Task: estimate the r²SCAN+rVV10 result for Ba1 Cu1 La1 Te3 (Cmcm, No. 63).
Answer: energy released on O₂ uptake 7.40 eV per molecule and first-step O₂ uptake by mass 0.8 %

Q: What does DFT (r2SCAN) give for NaZnF3 (R3)?
A: The calculated bandgap energy is 4.5 eV.

Q: What does DFT (r2SCAN) give for KNa2NiO2 (I4/mmm)?
A: The E_form is -1.2 eV atom⁻¹.

Q: What does r²SCAN+rVV10 give for I1 Na1 Sn1 Te1 (P4/mmm, No. 123)?
A: The calculated bandgap energy is 0.4 eV.

Q: What does r²SCAN+rVV10 give for ordered Ga₀.₅Al₀.₅N (P3m1, No. 156)?
A: The E_form is -1.2 eV atom⁻¹.

Task: estimate the r²SCAN+U result for Mn3O4 (Pbam).
Answer: largest atom-resolved magnetic moment 4.13 μ_B, μ_0M_s 0.00 T and FM stabilisation energy against the most favourable competing order -27.5 meV per magnetic atom
Experimentally, Mn3O4 (body-centred tetragonal, I41/amd) has a saturation magnetisation of 0.274 T (0 K). Experimentally, Mn3O4 (hausmannite, I41/amd) has an ordered moment of 4.34 μB (for Mn, 4.7 K, tetrahedral A site).

Q: What does hybrid DFT (HSE06) give for Fe2O(PO4) (C2/c)?
A: The calculated bandgap energy is 0.8 eV.

Q: What does hybrid DFT (HSE06) give for CaMoN2 (R3m)?
A: The calculated bandgap energy is 0.7 eV.

Task: estimate the r²SCAN+rVV10 result for ordered ThSe₁.₅S₀.₅ (Pmc2₁, No. 26).
Answer: D_calc 8.27 g cm⁻³, E_compound − E_competing phases 4 meV atom⁻¹ and cohesive energy 6.12 eV atom⁻¹

Q: What does r²SCAN+rVV10 give for Hg3 Se1 Te2 (C2, No. 5)?
A: The net magnetization is 0.0 μB/atom.

Q: What does DFT (r2SCAN) give for Ge1 Nb2 O7 (C2, No. 5)?
A: The average volume per atom is 13 Å³/atom.

Task: estimate the hybrid DFT (HSE06) result for LiOH (P4/nmm).
Answer: calculated minimum vertical gap between the valence and conduction bands 6.04 eV

Task: estimate the DFT (r2SCAN) result for beta-quartz-type FePO₄.
Answer: average volume per atom 16 Å³/atom
In experiments on FePO4 (P3121), the volume is 13.94 Å³/atom (diffraction).

Q: What does DFT (PBE) give for Os1 Si2 Ta6 (I4/mcm, No. 140)?
A: The E_form is -0.4 eV atom⁻¹.

Q: What does DFT (r2SCAN) give for Mg1 P2 Zn2 (P3̄m1, No. 164)?
A: The average volume per atom is 17 Å³/atom.

Task: estimate the DFT (PBE) result for Cu1 Mo1 Ti2 (P4/mmm, No. 123).
Answer: modulus of rigidity 42 GPa and Young's modulus E 114 GPa